{"formula": "rock-salt tin arsenide", "xc": "DFT-PBE", "volume [Å³ per atom]": 24.4}
{"formula": "Fe2Co2N", "sg": "P4/mmm", "case": "-1.2% biaxial strain in the (001) plane", "xc": "PET-OMat-S (machine-learned potential)", "volume [Å³ per atom]": 10.4}
{"formula": "LiNbO3 (lithium niobate)", "sg": "C2/m", "xc": "DFT-PBE", "volume [Å³ per atom]": 12.7, "observed": "LiNbO3 (R3c): volume = 10.55 Å³/atom (diffraction)"}
{"formula": "CaHg2Sb2", "sg": "I4/mmm", "case": "at 2 GPa", "xc": "DFT-PBEsol", "remark": "doubtful", "volume [Å³ per atom]": 26.2}
{"formula": "B2NAs", "sg": "P-6m2", "xc": "r²SCAN+rVV10", "volume [Å³ per atom]": 13.5}
{"formula": "CdZnTe2", "sg": "R3m", "xc": "DFT-PBEsol", "volume [Å³ per atom]": 30.8}
{"formula": "wurtzite SiGe", "xc": "DFT-PBE", "volume [Å³ per atom]": 22.1}
{"formula": "HfPtGe2", "sg": "Pmn21", "case": "-2% (001) biaxial strain", "xc": "PET-OMAD-S (machine-learned potential)", "volume [Å³ per atom]": 17.3}
{"formula": "Pb2ZrTiO6 (PZT 50/50)", "sg": "P4mm", "case": "+2.25% [110] uniaxial strain", "xc": "PET-MAD-S 1.6 (machine-learned potential)", "volume [Å³ per atom]": 13.8}
{"formula": "ScGe2SbTe5", "sg": "P3m1", "case": "-3% (0001) biaxial strain", "xc": "rev-vdW-DF2", "volume [Å³ per atom]": 28.1}
{"formula": "VNbO4", "sg": "Cmmm", "case": "-1.2% [100] uniaxial strain", "xc": "SevenNet-0 (machine-learned potential)", "volume [Å³ per atom]": 11.6}
{"formula": "CuSbS2 (copper antimony disulfide)", "sg": "R3m", "xc": "optB88-vdW", "volume [Å³ per atom]": 23.0, "observed": "CuSbS2 (Pnma): volume = 20.70 Å³/atom (diffraction)"}
{"formula": "KMoO4", "sg": "I41/a", "xc": "PET-OMat-S (machine-learned potential)", "volume [Å³ per atom]": 17.2}
{"formula": "K2HgF2Cl2", "sg": "I4/mmm", "xc": "DFT-PBEsol", "volume [Å³ per atom]": 26.5}
{"formula": "KSn4P3O12", "sg": "R3c", "xc": "DFT-PBE", "volume [Å³ per atom]": 18.5, "observed": "volume = 16.74 Å³/atom (293 K, diffraction)"}
{"formula": "AgCuCl2", "sg": "R3m", "case": "at 1.5 GPa", "xc": "PET-MAD-S 1.6 (machine-learned potential)", "volume [Å³ per atom]": 21.5}